WC predicts that an ilmenite CoTiO3(0001) slab (13.8 Å thick film) (remark: doubtful: it includes the strain energy of another functional's geometry) has a γ_surf of 1.16 J m⁻².

PBEsol predicts that K2AlInTe4 [No. 121] has an average ε∞ of 7.361 and a direction-averaged n(0) of 2.713.

Experiment gives bulk CaMoO4 (I41/a) a band gap of 4.76 eV (single crystal, optical absorption edge). LDA predicts that a CaMoO4(0 0 1) slab [No. 88] (8.3 Å thick film) has a theoretical VBM–CBM gap of 3.36 eV.

PBE predicts that the (111) surface of Au3Cu [Pm-3m] (4.6 Å film) (remark: doubtful: it includes the strain energy of another functional's geometry) has a γ_surf of 0.72 J m⁻².

When Si0.5Ge0.5 (alloy, amorphous) is measured, the optical gap is 1.45 eV (film, hydrogenated a-Si,Ge:H, about 50 at.% Ge, glow discharge, Tauc plot). HSE06@PBE predicts that a zinc-blende SiGe(1 1 0) slab (H-passivated thin film, t = 9.9 Å) has a theoretical VBM–CBM gap of 1.77 eV.

PBE gives a two-dimensional crystal of InFe3O4Cl4 (remark: not the ground state) an E_vac − EF of 6.44 eV.

SevenNet-0 (machine-learned potential) predicts that the Nb_Ti defect in Ba2TiRuO6 [No. 123] (sublattice concentration 1/4) has a substitution energy of 0.67 eV.

PBEsol+D3(BJ) predicts that the neutral V_P defect (site 3 of 3) in In5P3Sb2 [No. 8] (relative to the pure elements, supercell of 30 atoms) (remark: doubtful: it includes the strain energy of another functional's geometry) has a formation enthalpy of 2.55 eV.

PBEsol gives Ba3Zr2Nb2O12 [R-3m] a V/N of 14.4 A^3/atom.

GFN1-xTB (tight binding) predicts that In3Ga2AlP6 [No. 6] has a polycrystalline shear modulus in the Voigt-Reuss-Hill approximation of 30.76 GPa, a Young's modulus (Voigt–Reuss–Hill average) of 80.78 GPa, a highest Γ-point phonon frequency of the simulation cell of 385.6 cm^-1, a Hill-averaged Poisson ratio of 0.313, a Vickers hardness HV from an empirical formula of 4.644 GPa and an isotropic aggregate VP of 5.294 km s⁻¹.

PBEsol predicts that a HfZr4N5(0 1 0) slab [No. 71] (6.8 Å thick film) (remark: doubtful) has a density of states within about 0.2 eV of the Fermi energy of 0.391 states/eV per atom.

PBE gives a TaNbGa6(1 1 0) slab [No. 67] (4.6 Å thick film) a mean nearest-neighbour distance of 2.597 Å, a geometric slab thickness excluding atomic radii of 3.184 Å and a shortest interatomic distance of 2.492 Å.

In the lab, InTe (P63/mmc) shows a band gap of 1.8 eV (film, 2 layers, scanning tunnelling spectroscopy). HSE06@PBE gives a two-dimensional crystal of InTe [No. 194] (3-layer stack) a theoretical minimum vertical band gap of 1.300 eV.

PBE predicts that a sheet of InSe has an a-axis lattice constant of 4.071 Å and a thickness d from the bottommost to the topmost atom of 5.373 Å.

PET-OMat-S (machine-learned potential) gives the neutral Nb_Hf defect (site 2 of 2) in Hf3Nb2CN4 [No. 166] (relative to the pure elements, supercell of 40 atoms) a formation enthalpy of 1.62 eV.

PBE predicts that a CdCuSe2(11-20) slab [No. 160] (6.0 Å thick film) has a density of states within about 0.2 eV of the Fermi energy of 0.938 states/eV per atom.

PBEsol predicts that Al8As3PSb4 [No. 119] has a D_calc of 3.881 g/cm3, a mean nearest-neighbour distance of 2.507 Å, an a-axis lattice constant of 8.335 Å, a lattice parameter c of 11.81 Å, an avg. distance from As to its 4 NNs of 2.497 Å and an avg. distance from P to its 4 NNs of 2.438 Å.

PET-MAD-S 1.6 (machine-learned potential) predicts that the (110) surface of rock-salt CdS [Fm-3m] (13.4 Å film) has a γ_surf of 0.81 J m⁻².

PBEsol gives the Zn_Al defect in LaAlO3 [No. 74] (x_Zn = 12.5%) a total spin magnetic moment of the cell of 1 μB and a maximum local spin moment of 0.110 μB.

MEAM (force field) predicts that PdNi3 [No. 47] (remark: without LO-TO splitting) has a highest-frequency Γ mode without LO–TO splitting of 285 cm^-1.

As measured, undoped Al2O3 (θ, C2/m) has a band gap of 7.4 eV. r²SCAN gives the neutral H_i defect in θ-Al2O3 [No. 12] (60-atom host supercell) a theoretical largest eigenvalue gap in the neighborhood of the Fermi level of 3.122 eV and a theoretical energy gap between occupied and unoccupied states of 0.000 eV.

LDA gives AsTe [P63/mmc] a theoretical VBM–CBM gap of 0.00 eV.

PBEsol gives a film with its surfaces parallel to the (100) planes of WMoSi4 (~8 Å thick ({001} of the parent tetragonal lattice), outermost Si replaced by Ge) a mean nearest-neighbour distance of 2.603 Å, a thickness d from the bottommost to the topmost atom of 6.695 Å and a shortest interatomic distance between a substituted site and the remainder of the film of 2.671 Å.

PBEsol gives a GaAl2As3(11-20) slab [No. 156] (10.1 Å thick film) an electron affinity χ of 4.54 eV.

PBEsol gives a MnZnS2(11-20) slab [No. 156] (3.8 Å thick film) (remark: not the ground state) an electron affinity χ of 4.38 eV.

LDA gives a ScBC(11-20) slab [No. 194] (5.8 Å thick film) (remark: doubtful: it includes the strain energy of another functional's geometry) a γ_surf of 2.95 J m⁻².

As measured, InP (F-43m) has a shear modulus of 33 GPa, a Young's modulus of 86 GPa, a C11 of 102.2 GPa (zinc-blende, single crystal, 298 K, average of three measurements, ultrasound velocity), a C12 of 57.6 GPa (single crystal, 298 K), a C44 of 45.6 GPa (zincblende, 300 K) and a Poisson's ratio of 0.369 (zincblende, single crystal, 300 K, stress and transverse strain within {111} plane, from measured elastic constants, ultrasonic wave velocities). PBE gives zinc-blende InP [No. 216] a polycrystalline shear modulus in the Voigt-Reuss-Hill approximation of 31.43 GPa, a Young's modulus (Voigt–Reuss–Hill average) of 80.22 GPa, an elastic stiffness constant C11 of 87.17 GPa, an elastic stiffness constant C12 of 46.01 GPa, an elastic stiffness constant C44 of 41.75 GPa and a Hill-averaged Poisson ratio of 0.276.

WC gives the N_C defect in Cr2GaC MAX phase (x_N = 25%) a density of states within about 0.4 eV of the Fermi energy of 0.977 states/eV per atom.

As measured, CaMg2Bi2 (P-3m1) has a volume of 29.76 Å³/atom (diffraction). PET-MAD-S 1.6 (machine-learned potential) gives CaMg2Bi2 [No. 164] a V/N of 30.4 A^3/atom.

LDA predicts that a HfSnO4(1 0 0) slab [No. 65] (10.1 Å thick film) has a γ_surf of 1.32 J m⁻².

PBE+D3 predicts that Na3Ba2SrP3 [No. 38] (remark: doubtful: the cell isn't fully relaxed) has a hole effective mass mh* harmonically averaged over directions of 0.294 m_0 and a formation energy referenced to the P-62m phases of NaSrP and NaBaP of 1.769 meV/atom.

vdW-DF-C09 predicts that the Sc_W defect in WHfO4 [No. 65] (sublattice concentration 1/4) (remark: doubtful) has a density of states within about 0.4 eV of the Fermi energy of 0.432 states/eV per atom.